{"compound": "HfO2", "space_group": "Pbca", "method": "MACE-MPA-0 (machine-learned potential)", "atomic volume [A^3/atom]": 13.3, "experiment": "volume 11.04 Å³/atom (diffraction)"}